* LaAgOS (P4/nmm), (100) surface plane, 12.3 Å thin film: r2SCAN IP 4.09 eV
* TiTaAl4 (Amm2), neutral Al vacancy (site 2 of 4), 36-atom cell, from the pure elements: PBEsol formation energy 1.71 eV
* ferroelectric LiTaO3 (R3c), Hf substituting for Ta, 12.5% Hf: LAK calculated largest energy gap near the Fermi level 4.463 eV, calculated electronic gap between occupied and empty levels 0.000 eV [experiment: undoped LiTaO3 (R3c): band gap 4.7 eV]
* MgZnSi₂O₆ (R3), Ga_Si center (site 2 of 2), Ga doping level: 25%: PBE lattice parameter a 4.873 Å, c-axis lattice parameter 13.86 Å, mean distance between the dopant and its 6 nearest neighbours 1.981 Å, ΔV_atom/V_atom 3.273 %
* AlPO4 (I-4), neutral Al vacancy, under -1% of biaxial strain in the (001) plane, 30-atom cell: PBEsol average outward movement of the atoms coordinating the defect site -0.060 Å, maximum atomic displacement in the host lattice 0.407 Å
* wurtzite AlAs (P63mc), (11-20) surface, 12.1 Å film: PBEsol EA 3.93 eV [experiment: AlAs (F-43m): electron affinity 3.5 eV (approximate value)]
* rhombohedral BiAlO₃, (11-20) surface plane, 8.0 Å thin film: r2SCAN calculated E_gap 2.52 eV
* Ga₅PAs₄ (R3m), Zn_Ga center (site 3 of 5), 1 in every 15 substituted: PBE lattice parameter a 4.019 Å, c-axis lattice parameter 49.40 Å, mean distance between the dopant and its 4 nearest neighbours 2.436 Å, ΔV_atom/V_atom -0.291 %
* hexagonal LaCl₃, S_Cl center, 1 in every 18 substituted: PBE lattice parameter a 7.620 Å, c-axis lattice parameter 4.374 Å, mean distance between the dopant and its 11 nearest neighbours 3.297 Å, ΔV_atom/V_atom 0.629 %
* PbF₂ (P4₁2₁2), (001) surface plane, 12.1 Å thin film: SevenNet-0 (machine-learned potential) surface energy γ 0.26 J/m^2
* NbMo2 (P-3m1): PBE min. optical phonon freq. at Γ (imag. as negative) 198.0 cm⁻¹
* Li₂AuNiO₄ (I-4m2), (100) surface plane, 8.6 Å thin film: r2SCAN (remark: doubtful) average DOS within approximately ±0.2 eV of the Fermi level 0.269 states/eV per atom
* CuTi₂S₄ (I4₁/amd), Al_Cu center, 1 in every 4 substituted: PBEsol ΔE_sub -0.80 eV
* L12 Fe3Pd (Pm-3m), (111) surface, 4.3 Å film: r2SCAN (remark: doubtful: it includes the strain energy of another functional's geometry) surface energy γ 1.97 J/m^2
* 3C-SiC (F-43m), (110) surface plane, slab thickness 15.5 Å, H-passivated: r2SCAN IP 5.26 eV
* Si-I, (111) surface plane, slab thickness 18.9 Å, H-passivated: HSE06@PBE EA 3.61 eV
* alpha-GaN: SevenNet-0 (machine-learned potential) atomic volume 11.7 Å³ per atom [experiment: volume 11.52 Å³/atom (diffraction)]
* NiAgCu₂Al₂ (P4mm), (110) surface plane, 4.3 Å thin film: AM05 (remark: doubtful: it includes the strain energy of another functional's geometry) surface energy γ 1.58 J/m^2
* Ni₅Cu (Cm): PBE ΔEf 0.04 eV per atom
* wurtzite BN, (10-10) surface plane, 15.5 Å thin film: non-SCC DFTB+LJ (tight binding) calculated E_gap 4.29 eV [experiment: bulk BN (phase not stated): band gap 6.4 eV (300 K, indirect)]
* TiMoCu₂ (Pmn2₁), (100) surface plane, 8.8 Å thin film: LDA (remark: doubtful: it includes the strain energy of another functional's geometry) surface energy γ 2.10 J/m^2
* Ge2Ti2Te5 (P-3m1), Al substituting for Ge, 12.5% Al: LDA+SOC average DOS within approximately ±0.4 eV of the Fermi level 0.708 states/eV per atom
* potarite (PdHg) (P4/mmm), Pd_Hg⁰ center, 32-atom supercell: r2SCAN average outward movement of the atoms coordinating the defect site -0.033 Å, maximum atomic displacement in the host lattice 0.117 Å
* ZnSn₂O₃ (Cm): PBE atomic volume 17.1 Å³ per atom
* WRe₂S₆, 2D slab: PBEsol ΔEf -0.52 eV per atom
* PdNiSi₂ (Pmc2₁), (010) surface plane, 5.9 Å thin film: PBE average DOS within approximately ±0.2 eV of the Fermi level 0.571 states/eV per atom
* YScN₂ (P4/nmm): SCAN (remark: doubtful: it includes the strain energy of another functional's geometry) ΔEf -2.07 eV per atom
* NbW₂ReS₈ (Pmm2): r2SCAN+D3(BJ) average DOS within approximately ±0.4 eV of the Fermi level 0.332 states/eV per atom
* ScFeGe (P31m), Vac_Fe⁰ center, 27-atom supercell, elemental reference states: PBE formation energy 0.92 eV
* ZrTiSiGe (P21/m): PET-MAD-S 1.6 (machine-learned potential) bulk modulus B0 126 GPa
* HfSSe, Se_S⁰ center (site 1 of 3) in a sheet, 27-atom supercell: HSE06 IP 6.11 eV
* Hf₂Al (I4/mcm): AM05 average DOS within approximately ±0.4 eV of the Fermi level 0.990 states/eV per atom